## SnSSe [C2/m], 2D slab, 2 monolayers
RPBE+D3 results
ionization potential (IP): 6.07 eV

## NiAl2O4 [Fddd], neutral Al vacancy (V_Al), 28 atoms per supercell
PBEsol results
mean density of states in a window of roughly ±0.4 eV centred on EF: 0.305 states/eV per atom
spin polarization around the Fermi energy: -85.00 %
net μ_spin per cell: 11 μ_B
max. atomic spin moment ms: 1.713 μ_B

## Ga3Al5N8 [P3m1], C on the N site (C_N) (site 6 of 8), 12.5% C substitution
PBEsol results
cell parameter a: 3.139 Å
c lattice constant: 20.69 Å
average bond length at the dopant site (4 nearest neighbors): 2.006 Å
volume change per atom: 2.141 %

## (010)-oriented FeNiB2 surface [P2_1/m], 6.0 Å thin film
PBEsol results
WF: 5.35 eV

## (001)-oriented alpha-Fe surface, 4.2 Å thin film
PBE results
mean density of states in a window of roughly ±0.2 eV centred on EF: 1.232 states/eV per atom
spin polarization around the Fermi energy: -68.94 %
max. atomic spin moment ms: 2.891 μ_B

## (110)-oriented NiCuAl2 surface [P4/mmm], 10.4 Å thin film
PBE results
WF: 4.67 eV

## cubic SrSnO3 [Pm-3m]
LDA results
cell volume per atom: 13.0 Å^3/atom
measured: SrSnO3 (Pnma): volume = 13.07 Å³/atom (diffraction)

## (111)-oriented Rh surface [Fm-3m], 8.7 Å thin film
PBEsol results
mean nearest-neighbor separation: 2.647 Å
slab thickness d between the centres of the outermost atoms: 6.448 Å
closest atom–atom distance: 2.646 Å

## AgTaO3 [R-3c], (11-20) surface, 8.2 Å film
r2SCAN results
remark: doubtful: it includes the strain energy of another functional's geometry
surface formation energy: 1.21 J m⁻²

## In3GaSb2N2 [Pm]
PBEsol results
mean density of states in a window of roughly ±0.4 eV centred on EF: 0.173 states/eV per atom
formation energy referenced to the Pm phases of In3GaN4 and In3GaSb4: 182.5 meV per atom

## InGa2Al3P6 [P31m]
PBEsol results
K0: 83 GPa

## Zr2CN [R-3m]
PBE results
cell volume per atom: 12.5 Å^3/atom

## LiGd3Ag4 [Im-3m]
PET-OMat-S (machine-learned potential) results
remark: doubtful: the cell and its end members may not have kept one structure
formation energy referenced to the Pm-3m phases of GdAg and LiAg: 55.04 meV per atom

## KRbSr2Cl6 [Cmmm]
PBE results
Debye temperature from elastic constants: 196.2 K

## (10-10)-oriented hexagonal close-packed Zn surface, 9.1 Å thin film
PBE results
mean nearest-neighbor separation: 2.626 Å
slab thickness d between the centres of the outermost atoms: 7.274 Å
closest atom–atom distance: 2.626 Å

## RbBiF6 [R-3], neutral F self-interstitial (F_i), referenced to the elemental phases, 24 atoms per supercell, biaxial ε∥ = +2% in (0001)
LDA results
remark: doubtful: it includes the strain energy of another functional's geometry
formation enthalpy: 0.55 eV